Ga₇N₂P₅ (I-4m2)
functional: HSE06
calculated widest gap near the Fermi level: 1.175 eV
calculated gap between filled and empty levels: 1.175 eV

Mo₂S₃Se (P-6m2)
functional: LDA
calculated widest gap near the Fermi level: 0.757 eV
calculated gap between filled and empty levels: 0.757 eV
experiment: Mo2S3Se (alloy, P63/mmc): optical gap 1.79 eV (1 layer, photoluminescence)

tetragonal silicon(IV) sulfide (I-42d), ruthenium substituting for silicon (RuSi), site fraction 1/8
functional: r²SCAN
calculated widest gap near the Fermi level: 1.383 eV
calculated gap between filled and empty levels: 0.687 eV

ScGaO₃ (P6₃/mmc), neutral scandium-on-gallium antisite defect (ScGa), 30 atoms per supercell
functional: TPSS
calculated widest gap near the Fermi level: 2.585 eV
calculated gap between filled and empty levels: 2.585 eV